DFT results

## ScHfRhZn (P4mm, #99), (110) slab, 6.9 Å thick layer
HSE06 hybrid DFT results
calculated E_g: 0.0 eV

## K2MgH4 (I4/mmm, #139), (001) slab, 13.4 Å thick layer
HSEsol results
calculated E_g: 3.6 eV

## Hf4GaSnN2 (P-6m2), neutral O interstitial, 32-atom cell, from the pure elements
r2SCAN meta-GGA results
ΔE_f: -3.1 eV

## GdWO4Cl (C2/m, #12), selenium on the chlorine site (SeCl), substituted fraction x = 1/4
HISS results
calculated HOMO-LUMO energy gap ΔE_HL: 2.307 eV
net spin magnetic moment per cell: 29 μ_B
maximum site-projected spin moment: 6.947 μ_B

## NbWB (Cmcm), (100) surface, 9.7 Å film
HSE06 hybrid DFT results
remark: doubtful: it includes the strain energy of another functional's geometry
γ_surf: 4.4 J m⁻²

## Li2BaSrBi2 (P-3m1, #164), (11-20) slab, 4.9 Å thick layer
HSE06 hybrid DFT results
ionization potential: 3.4 eV

## Ca3SiO5 (P63mc), neutral Si vacancy, 36-atom cell, from the pure elements
DFT (PBEsol) results
remark: doubtful
ΔE_f: 14.5 eV

## In2GaAs2Sb (P-3m1, #164), (10-10) slab, 10.2 Å thick layer
r2SCAN meta-GGA results
workfunction: 4.1 eV

## ScPd (Pm-3m), Au substituting for Pd, 1 in 16
rMS-RPBEl results
remark: doubtful: it includes the strain energy of another functional's geometry
substitution energy: 0.1 eV

## WSi2C3 (I-4m2), (100) surface, 6.2 Å film
HSE06 hybrid DFT results
calculated E_g: 0.4 eV

## AuAsO4 (I-4), (100) surface, 15.1 Å film
r²SCAN+D3(BJ) results
γ_surf: 0.6 J m⁻²

## RhPtCu2 (R3m, #160), (11-20) slab, 5.3 Å thick layer
r2SCAN meta-GGA results
workfunction: 4.8 eV

## Y5RhPd4 (P4/mmm, #123), (101) slab, 10.1 Å thick layer
HSE06 hybrid DFT results
calculated E_g: 0.0 eV

## MgHN (Ama2, #40), (110) slab, 8.8 Å thick layer
LAK results
electron affinity (EA): 2.3 eV

## Pt2In3 (P-3m1, #164)
TM results
electronic density of states near the Fermi level (within about 0.4 eV): 0.253 states/eV per atom

## V5S8 (C2/m), Li substituting for V (site 1 of 3), 1 in 10
r²SCAN+rVV10 results
substitution energy: 0.8 eV

## IrCo2Ni2Al5 (P4mm, #99), (110) slab, 6.1 Å thick layer
HSE06 hybrid DFT results
remark: doubtful
workfunction: 5.0 eV

## NiNbGe2 (P4/nmm, #129)
r2SCAN meta-GGA results
formation energy from the elements: -0.4 eV/atom

## BaCu2AgIn (I4mm, #107)
DFT (PBEsol) results
remark: doubtful: the cell and its end members may not have kept one structure
mixing energy relative to BaAg3In and BaCu3In in the I4mm structure: 1.701 meV/atom

## NbReS2Te2 (Imm2, #44)
PET-MAD-S 1.6 (machine-learned potential) results
bulk modulus B: 53 GPa

## YPd2Au8 (C2/m, #12), (100) slab, 14.4 Å thick layer
r²SCAN+rVV10+SOC results
remark: doubtful: it includes the strain energy of another functional's geometry
γ_surf: 1.5 J m⁻²

## TiS2I2, 2D sheet
HSE12 results
ionization potential: 6.6 eV

## Pd5Te2 (C2/m, #12)
DFT (PBEsol) results
mean atomic volume: 17 Å³/atom

## Fe5Co6Al (Immm, #71), (001) slab, 11.9 Å thick layer
HSE06 hybrid DFT results
workfunction: 4.9 eV

## wolframite-type ferrous molybdate (P2/c, #13), (110) slab, 10.7 Å thick layer
DFT (PBEsol) results
mean nearest-neighbour distance: 1.841 Å
z_max − z_min of the slab's atomic positions: 9.631 Å
separation of the closest pair of atoms: 1.724 Å

## Sc5AuAl4 (P4/mmm, #123), (110) slab, 7.1 Å thick layer
HSE06 hybrid DFT results
calculated E_g: 0.0 eV

## TiNb2Ga4 (I4/mmm), (101) surface, 4.2 Å film
r2SCAN meta-GGA results
electronic density of states near the Fermi level (within about 0.2 eV): 0.710 states/eV per atom

## cobalt arsenic sulfide (CoAsS) (Pmn2_1, #31), (010) slab, 18.1 Å thick layer
r²SCAN+SOC results
remark: doubtful: it includes the strain energy of another functional's geometry
γ_surf: 1.9 J m⁻²

## KCuTe (P6_3/mmc, #194)
r2SCAN meta-GGA results
mean atomic volume: 29 Å³/atom
expt.: volume 28.57 Å³/atom (diffraction)

## TiAl2 (C2/m, #12), cadmium on the titanium site (CdTi), substituted fraction x = 1/18
r²SCAN+SOC results
remark: doubtful: it includes the strain energy of another functional's geometry
substitution energy: 2.5 eV

## Ta2S3 (P6_322, #182), antimony on the tantalum site (SbTa) (site 1 of 3), substituted fraction x = 1/24
TM results
remark: doubtful: it includes the strain energy of another functional's geometry
substitution energy: 4.0 eV

## vanadia (V2O5) (P2_1/c, #14), 2D sheet, 1 layer thick
r²SCAN+rVV10 results
ionization potential: 9.2 eV